r2SCAN+SOC gives La₃Au₂ [R3̄c, rhombohedral] a density of states N(E) averaged over approximately E_F ± 0.2 eV of 1.078 states/eV per atom and an energy per atom referenced to the I4/mmm structure of 31.68 meV atom⁻¹.
As measured, unstrained AgBi2S3Cl (P21/m) has a volume of 23.39 Å³/atom (diffraction). PET-OMAD-S (machine-learned potential) predicts that AgBi₂S₃Cl [P2₁/m, monoclinic] (-1% isotropic strain within the (001) plane) has a volume of 22.4 Å3/atom.
optB86b-vdW predicts that C48H20Cl4 [P-1] has a directional harmonic mean hole mass ⟨1/m_h*⟩⁻¹ of 4.627 m0.
GGA-PBEsol gives CdZn₃S₂Te₂ [R3m, rhombohedral] a formation energy per atom of -0.48 eV atom⁻¹.
HSE predicts that CdPdPtGe₂ [I4̄m2, tetragonal] has a density of states N(E) averaged over approximately E_F ± 0.2 eV of 0.286 states/eV per atom.
When unstrained ZrS (P4/nmm) is measured, the volume is 19.88 Å³/atom (diffraction). r²SCAN gives zirconium monosulfide [P4/nmm, tetragonal] (+1.5% isotropic strain within the (110) plane) a volume of 18.5 Å3/atom.
rMS-RPBEl gives WCoCu4 [F-43m] a density of states N(E) averaged over approximately E_F ± 0.2 eV of 0.367 states/eV per atom, a spin polarisation near the Fermi level of 12.17 % and a largest atomic spin magnetic moment of 1.473 μ_B.
BEEF-vdW gives Sc₆Zn₄CdSi [Cmmm, orthorhombic] (remark: doubtful: it includes the strain energy of another functional's geometry) a formation energy per atom of -0.39 eV atom⁻¹.
SCAN+rVV10 predicts that ScVTa₂O₈ [P2, monoclinic] has a largest atomic spin magnetic moment of 1.823 μ_B.
DFT-LDA predicts that CoNi₅ [C2/m, monoclinic] has a total magnetic moment per atom of 0.77 Bohr magnetons per atom.
AM05 gives SrMg₂P₂O₈ [P3̄, trigonal] a formation energy per atom of -2.73 eV atom⁻¹.
r²SCAN predicts that MgCdHgS₃ [C222₁, orthorhombic] has a volume of 24.6 Å3/atom.
r2SCAN+rVV10 gives titanium monosulphide [P6̄m2, hexagonal] (+2.4% isotropic strain within the (112̄0) plane) a density of states N(E) averaged over approximately E_F ± 0.2 eV of 0.153 states/eV per atom and a mean Fermi velocity ⟨v_F⟩ of 2.384 10⁵ m/s.
PET-MAD-S 1.6+D3(BJ) (machine-learned potential) predicts that carbon diselenide [Pa3̄, cubic] (at p = 2 GPa) has an enthalpy difference with respect to the P42/mnm structure of -17.38 meV atom⁻¹.
In experiments on S (Fddd), the volume is 25.52 Å³/atom (diffraction). PET-OMat-S+D3(BJ) (machine-learned potential) gives S [P-1] a volume of 25.7 Å3/atom.
PET-OMat-S (machine-learned potential) gives NiCoSn4 [I422] a volume of 18.9 Å3/atom.